Calculated properties

Task: estimate the SevenNet-l3i5 (machine-learned potential) result for ScAlSi2O7 in C2 (remark: without LO-TO splitting).
Answer: highest-frequency Γ mode without LO–TO splitting 1061 cm⁻¹

Q: What does r2SCAN give for W5Mo2 in Fmmm (+1.2% uniaxial strain along [010])?
A: The volume is 16 Å³/atom.

Task: estimate the SevenNet-0 (machine-learned potential) result for Cs$_2$O$_6$IBr in Cm (-2% equibiaxial strain in (001)).
Answer: total energy per atom referenced to zero strain 1.227 meV/atom and mean in-plane normal stress in the tension-positive convention -0.466 GPa

Q: What does PBE give for NaLiBi$_2$F$_{12}$ in R-3m?
A: The density ρ is 3.729 g cm⁻³, the average distance from each atom to its closest neighbor is 2.052 angstrom, the a-axis length is 5.916 angstrom, the length of lattice vector c is 29.78 angstrom and the avg. NN distance at the Bi site (6 neighbors) is 2.033 angstrom.

Q: What does PET-OMAD-S (machine-learned potential) give for SrAlSnH in P3m1?
A: The lowest ω$_{opt}$(Γ) (< 0 if imaginary) is 109.5 cm⁻¹.

Q: What does rSCAN give for NaLaVO4 in I4mm (spins ferromagnetic)?
A: The calculated E$_g$ is 0.0 eV.

Task: estimate the LDA result for tetragonal SiS$_2$ (+0.75% equibiaxial strain in (001)).
Answer: lowest ω$_{opt}$(Γ) (< 0 if imaginary) 118.6 cm⁻¹, average high-frequency dielectric constant 5.732, orientationally averaged refractive index in the long-wavelength limit 2.394 and birefringence (n$_e$ − n$_o$) 0.021

Q: What does PBE give for MgNa$_2$SnSe$_4$ in C2/m?
A: The density ρ is 4.335 g cm⁻³, the average distance from each atom to its closest neighbor is 2.786 angstrom, the a-axis length is 14.27 angstrom, the unit-cell edge length b is 4.002 angstrom, the length of lattice vector c is 6.867 angstrom and the conventional unit-cell parameter β is 99.48 deg.

Q: What does r2SCAN give for Sr2NiGaF9 in P21?
A: The net magnetization is 0.2 μ_B/atom.

Q: What does PBEsol give for Ag$_2$Bi in R-3m?
A: The average DOS within approximately ±0.2 eV of the Fermi level is 0.311 states/eV per atom, the mean Fermi velocity ⟨v$_F$⟩ is 10.73 10⁵ m/s, the ħω_p (directional average) is 7.301 eV, the unscreened plasma energy in the basal plane is 7.583 eV, the c-axis Drude plasma frequency is 6.699 eV and the direction-averaged ρλ is 11.47 10⁻¹⁶ Ω m².

Q: What does B3LYP give for YScAlN$_3$ in P3m1 (constrained to the YScGaN$_3$ lattice)?
A: The calculated minimum direct energy gap is 3.192 eV.

Q: What does PBEsol give for Ga$_4$Al$_3$As$_7$ in R3m?
A: The density ρ is 4.598 g cm⁻³, the average distance from each atom to its closest neighbor is 2.454 angstrom, the a-axis length is 4.012 angstrom, the length of lattice vector c is 68.73 angstrom and the avg. NN distance at the As site (4 neighbors) is 2.456 angstrom.

Task: estimate the PBE+D3(BJ) result for LaNbS$_4$ in Cm (P = 1.5 GPa).
Answer: average DOS within approximately ±0.2 eV of the Fermi level 0.555 states/eV per atom

Task: estimate the HSE06 result for MgSeO$_4$ in Cmcm (constrained to the MnSeO$_4$ lattice).
Answer: calculated minimum direct energy gap 5.114 eV

Q: What does PBE give for Li$_2$TaNbO$_6$ in R-3 (remark: without LO-TO splitting)?
A: The highest-frequency Γ mode without LO–TO splitting is 867 cm⁻¹.

Task: estimate the r2SCAN result for ScGaO$_3$ in Cm.
Answer: lowest ω$_{opt}$(Γ) (< 0 if imaginary) 64.41 cm⁻¹

Q: What does GFN1-xTB (tight binding) give for WZ InP (remark: without LO-TO splitting)?
A: The highest-frequency Γ mode without LO–TO splitting is 336 cm⁻¹.
Experiment gives InP (zinc blende (B3), F-43m) a highest zone-centre phonon of 306.9 cm⁻¹ (confocal micro-Raman).

Q: What does r2SCAN give for ThCr2Si2-type BaRh$_2$As$_2$ in I4/mmm?
A: The average DOS within approximately ±0.2 eV of the Fermi level is 0.655 states/eV per atom.

Q: What does rigid-ion Morse (force field) give for BaSrTi$_2$O$_6$ in Imm2 (-1.2% [100] uniaxial strain) (remark: doubtful)?
A: The total energy per atom referenced to zero strain is 1.432 meV/atom and the uniaxial stress (+ tensile, − compressive) is -3.056 GPa.

Task: estimate the PBE result for KNaPbN$_2$ in P-4m2.
Answer: a-axis length 4.101 angstrom, length of lattice vector c 6.442 angstrom, density ρ 4.557 g cm⁻³, average distance from each atom to its closest neighbor 2.466 angstrom, shortest bond length from Pb to its first coordination sphere 2.355 angstrom and longest Pb–X distance (X = first-shell neighbor) 2.355 angstrom

Task: estimate the PBE result for a sheet of Sc2SSeTe.
Answer: hole eff. mass (directional harmonic avg.) 0.186 mₑ

Q: What does optB86b-vdW give for ReMoSe4 in Pmma (at 2 GPa)?
A: The average DOS within approximately ±0.4 eV of the Fermi level is 0.410 states/eV per atom.

Q: What does PBEsol give for ceria (CeO2) in Fm-3m (+2% biaxial strain in the (111) plane, other dimensions held)?
A: The calculated minimum direct energy gap is 1.931 eV.
Measurements on unstrained CeO2 (cubic fluorite, Fm-3m) find a smallest direct gap of 3.27 eV (powder, UV-vis absorption).

Q: What does HSE06 give for Sc3AlN4 in C2/m (-2.4% biaxial strain in the (001) plane, other dimensions held)?
A: The calculated minimum direct energy gap is 2.518 eV.

Q: What does PBE give for CdSb in F-43m?
A: The density ρ is 5.559 g cm⁻³, the average distance from each atom to its closest neighbor is 2.832 angstrom, the a-axis length is 6.541 angstrom and the shortest interatomic distance involving Cd is 2.832 angstrom.
Experiment gives CdSb (Pbca) a density of 6.92 g/cm³ (300 K).

Q: What does PBE give for BeSe in P42/mnm (remark: without LO-TO splitting)?
A: The highest-frequency Γ mode without LO–TO splitting is 555 cm⁻¹.
In experiments on BeSe (F-43m), the highest zone-centre phonon is 501 cm⁻¹ (film, Raman scattering).

Task: estimate the r2SCAN result for NiPd in Pm-3m (P = 1.5 GPa).
Answer: net magnetization 0.6 μ_B/atom

Task: estimate the PBEsol result for Li$_4$Cl$_3$Br in C2/m.
Answer: average electron effective mass 0.44 mₑ

Q: What does r2SCAN give for hcp Cu?
A: The lowest ω$_{opt}$(Γ) (< 0 if imaginary) is 111.4 cm⁻¹.

Q: What does r2SCAN+rVV10 give for Hf2TiNbO8 in Cm?
A: The net magnetization is 0.1 μ_B/atom.

Task: estimate the mBJ result for Zn$_5$S$_4$Se in I-4m2 (-1.2% equibiaxial strain in (001)).
Answer: average electron effective mass 0.25 mₑ

Task: estimate the PET-OMat-S (machine-learned potential) result for CrNi3 in R-3m (-2.4% biaxial strain in the (0001) plane).
Answer: total energy per atom referenced to zero strain 19.50 meV/atom and mean in-plane normal stress in the tension-positive convention -12.77 GPa